Calculated properties

Formula, Symmetry, System, Method, Remark, Result, experiment
Al3NP2, P3m1, "neutral Li interstitial, 24-atom cell, from the pure elements", PET-OMat-S (machine-learned potential), -, E_f -0.6 eV, -
Mg3H2Cl4, I4/mmm, "(100) surface, 7.3 Å film", PBE+D3, -, valence band maximum below the vacuum level 7.6 eV, -
niobium oxide (Nb2O5), Pmmn, -, DFT (LDA), -, calculated Eg^dir 2.815 eV, "Nb2O5 (orthorhombic T-phase, Pbam): band gap = 3.42 eV (powder, UV-vis spectroscopy)"
ScInN2, -, "(110) film, about 9 Å thick ({100} on the underlying cubic axes)", DFT (PBEsol), -, valence band maximum below the vacuum level 3.9 eV, -
MnHgTe2, R3m, -, DFT (PBEsol), not the ground state, total magnetic moment per atom 1.2 μB per atom, -
Sn3Ge4Si3, R3m, "neutral Ge-on-Sn antisite (next to 1 Ge and 3 Si), 30-atom cell, from the pure elements", DFT (PBEsol), -, E_f -0.2 eV, -
lanthanum scandium indium nitride (La3Sc2InN6), P3m1, "neutral Cu in an interstitial position (Cu_i), 36 atoms per supercell, pure elements as reference", MACE-MPA-0 (machine-learned potential), -, E_f 2.7 eV, -
manganese sulfide (MnS2), Fd-3m, "(001) face, 9.3 Å thick layer", DFT (LDA), -, work function 5.4 eV, -
Sr2CN2Cl2(010) surface, C2/m, 6.3 Å thick layer, r²SCAN+D4, doubtful: it includes the strain energy of another functional's geometry, surface formation energy 0.6 J/m2, -
Ir2FeMnLaAs12, P-1, -, PET-OMat-S (machine-learned potential), -, formation energy -0.5 eV per atom, -
tin fluoride (SnF2), P41212, "(001) face, 6.4 Å thick layer", PET-OMAD-S (machine-learned potential), -, surface formation energy 0.4 J/m2, -
ordered AgBr0.5I0.5(11-20) surface, R3m, 4.5 Å thick layer, DFT (PBEsol), -, electron affinity (EA) 3.4 eV, -
zirconium tungsten molybdenum silicide (ZrWMo2Si4), Pmm2, "Ta dopant on a W site (TaW), 1 in every 4 substituted", DFT (r2SCAN), -, cell parameter a 3.170 Å; b lattice parameter 7.594 Å; unit-cell edge length c 5.210 Å; average nearest-neighbor distance at the 6-coordinate dopant site 2.604 Å; relative variation of the volume per atom 0.027 %, -
vacancy-ordered double perovskite ZrCs2I6, -, "Ta dopant on a Zr site (TaZr), 1 in every 4 substituted", DFT (PBEsol), -, substitution energy E_sub 2.9 eV, -
rhombohedral Bi2Se3, R-3m, "sheet, 3 layers", PBE+D3(BJ), -, calculated band-gap energy 0.4 eV, "Bi2Se3 (tetradymite-type, 6 quintuple layers, R-3m): optical gap = 0.5 eV (few layers, film, 6 layers, optical absorption)"
ordered AlTe0.25Se0.375S0.375, Cm, "atomically thin sheet, 1 ML", r²SCAN+D3(BJ), doubtful, electron affinity (EA) 3.8 eV, -
AgO4I(100) surface, I-42m, 10.4 Å thick layer, DFT (PBEsol), -, mean nearest-neighbour (NN) spacing 1.887 Å; slab thickness between the outermost nuclei 9.828 Å; smallest interatomic separation 1.802 Å, -
molybdenum aluminum boride (MoAlB), C2/c, "Mn dopant on a Mo site (MnMo), 1 in every 10 substituted", DFT (PBEsol), -, density of states within about 0.4 eV of the Fermi energy 0.310 states/eV per atom; spin polarization near EF 2.02 %; largest local spin magnetic moment μ_spin 0.114 μ_B, -
MoTaS2Se2, P-6m2, -, DFT (LDA), doubtful, density of states within about 0.4 eV of the Fermi energy 0.393 states/eV per atom, -
chalcopyrite MgSiN2(110) surface, I-42d, 11.4 Å thick layer, DFT (PBE), -, electron affinity (EA) 2.6 eV, -
Ga3Al2P5, R3m, "(11-20) surface, 3.9 Å film", WC, -, electron affinity (EA) 3.6 eV, -
ordered Ge0.75Si0.25, P3m1, "neutral missing Ge atom (VGe) (next to 3 Ge and 1 Si), 36-atom supercell, Ge-rich conditions", PET-OMat-S (machine-learned potential), -, E_f 2.6 eV, -
Cd3ZnMg2SSe5, P3m1, -, PBE+D3(BJ), doubtful: it includes the strain energy of another functional's geometry, formation energy -0.8 eV per atom, -
potassium yttrium sulfide (KYS2), R-3m, "(11-20) face, 6.1 Å thick layer", hybrid DFT (HSE06), -, electron affinity (EA) 2.0 eV, -